{"compound": "LuGa2AlO6", "space_group": "#8", "system": "+3% biaxial strain parallel to (001)", "method": "PBE+D3(BJ)", "atomic volume [Å³/atom]": 12.2}
{"compound": "Sc3CoC4", "space_group": "#71", "expt.": "volume 11.11 Å³/atom (293 K, diffraction)", "method": "DFT-PBEsol", "atomic volume [Å³/atom]": 10.8}
{"compound": "CsCl-type KBr", "system": "under 2 GPa pressure", "expt.": "KBr (Fm-3m) at ambient pressure: volume 35.69 Å³/atom (diffraction)", "method": "DFT (LDA)", "atomic volume [Å³/atom]": 26.3}
{"compound": "InCuSnBi", "space_group": "#156", "method": "DFT-PBE", "atomic volume [Å³/atom]": 26.1}
{"compound": "hexagonal LaCl3", "system": "-1.6% biaxial strain parallel to (0001)", "method": "DFT-PBE", "atomic volume [Å³/atom]": 26.9}
{"compound": "NiCo2SiGe", "space_group": "#156", "method": "PET-MAD-S 1.6 (machine-learned potential)", "atomic volume [Å³/atom]": 12.1}
{"compound": "LiSbS2", "space_group": "#15", "method": "DFT (LDA)", "remark": "doubtful", "atomic volume [Å³/atom]": 19.2}
{"compound": "cubic ReO3", "expt.": "volume 13.02 Å³/atom (diffraction)", "method": "optB88-vdW", "atomic volume [Å³/atom]": 13.3}
{"compound": "PdPtNi2Si4", "space_group": "Pm", "system": "+1.5% uniaxial strain along [010]", "method": "DFT-PBEsol", "atomic volume [Å³/atom]": 13.4}
{"compound": "TiWN", "space_group": "P3m1", "system": "-3% uniaxial strain along [0001]", "method": "PET-OMAD-S (machine-learned potential)", "atomic volume [Å³/atom]": 11.8}
{"compound": "Zr2CN", "space_group": "#164", "method": "PET-OMAD-S (machine-learned potential)", "atomic volume [Å³/atom]": 12.3}
{"compound": "Cs2Pt3S2Se2", "space_group": "Fmm2", "system": "-1% biaxial strain in the (001) plane", "method": "PET-OMAD-S+D3(BJ) (machine-learned potential)", "atomic volume [Å³/atom]": 24.8}
{"compound": "Ti6BSi2", "space_group": "P-62m", "expt.": "volume 14.86 Å³/atom (diffraction)", "method": "PET-OMAD-S (machine-learned potential)", "atomic volume [Å³/atom]": 14.3}
{"compound": "Sr2TiSnO6", "space_group": "#123", "system": "[100] axis strained uniaxially by +1%", "method": "rigid-ion Morse (force field)", "atomic volume [Å³/atom]": 12.8}
{"compound": "β-Co", "expt.": "volume 11.13 Å³/atom (diffraction)", "method": "PET-OMat-S (machine-learned potential)", "atomic volume [Å³/atom]": 10.9}
{"compound": "Pd2GeSi", "space_group": "Pmm2", "method": "DFT-PBE", "atomic volume [Å³/atom]": 16.9}
{"compound": "Sm4Ni9Ge2Si3", "space_group": "#166", "method": "DFT-PBE", "atomic volume [Å³/atom]": 15.3}
{"compound": "MnFe3", "space_group": "#12", "method": "PET-OMat-S (machine-learned potential)", "atomic volume [Å³/atom]": 11.0}
{"compound": "Sr2MgReO6", "space_group": "#225", "expt.": "Sr2MgReO6 (I4/mmm): volume 12.30 Å³/atom (diffraction)", "method": "DFT-r2SCAN", "atomic volume [Å³/atom]": 12.3}
{"compound": "TiMoTe4", "space_group": "#11", "system": "+1.5% biaxial strain parallel to (001)", "method": "DFT (LDA)", "atomic volume [Å³/atom]": 25.4}
{"compound": "ZrGe", "space_group": "Fm-3m", "method": "SevenNet-0 (machine-learned potential)", "atomic volume [Å³/atom]": 20.9}
{"compound": "Pb8S2Se3Te3", "space_group": "#25", "system": "[001] axis strained uniaxially by +2%", "method": "DFT-PBE", "atomic volume [Å³/atom]": 32.5}
{"compound": "stannite Cu2HgGeS4", "space_group": "I-42m", "system": "+2% biaxial strain in the (001) plane", "expt.": "unstrained Cu2HgGeS4 (I-42m): volume 19.84 Å³/atom (diffraction)", "method": "DFT-PBEsol", "atomic volume [Å³/atom]": 19.7}
{"compound": "YRu2P2", "space_group": "#139", "method": "DFT-PBE", "atomic volume [Å³/atom]": 15.7}
{"compound": "tetragonal BaO2", "space_group": "I4/mmm", "system": "-1.6% biaxial strain in the (100) plane", "expt.": "unstrained BaO2 (I4/mmm): volume 16.52 Å³/atom (diffraction)", "method": "DFT-PBEsol", "atomic volume [Å³/atom]": 15.7}
{"compound": "Ge2SnSiN4", "space_group": "#82", "method": "PET-OMAD-S (machine-learned potential)", "atomic volume [Å³/atom]": 13.8}
{"compound": "AuGa", "space_group": "#62", "expt.": "volume 17.14 Å³/atom (diffraction)", "method": "DFT-r2SCAN", "atomic volume [Å³/atom]": 17.7}
{"compound": "BaSrCoNiO5", "space_group": "#47", "system": "-1.5% biaxial strain parallel to (100)", "method": "DFT-PBE", "atomic volume [Å³/atom]": 12.8}
{"compound": "YNbO4", "space_group": "#115", "system": "under 3 GPa pressure", "expt.": "YNbO4 (C2/c) at ambient pressure: volume 12.36 Å³/atom (diffraction)", "method": "revPBE", "atomic volume [Å³/atom]": 11.9}
{"compound": "SiH", "space_group": "#164", "system": "-2% biaxial strain parallel to (0001)", "expt.": "unstrained SiH (P-3m1): volume 17.15 Å³/atom (diffraction)", "method": "PET-MAD-S 1.6+D3(BJ) (machine-learned potential)", "atomic volume [Å³/atom]": 16.4}
{"compound": "CaMn2Sb2", "space_group": "#164", "system": "-1.6% biaxial strain parallel to (0001)", "method": "DFT-PBEsol", "atomic volume [Å³/atom]": 23.8}
{"compound": "CaCu2O4", "space_group": "#88", "system": "-1.5% biaxial strain parallel to (001)", "method": "DFT-r2SCAN", "atomic volume [Å³/atom]": 10.8}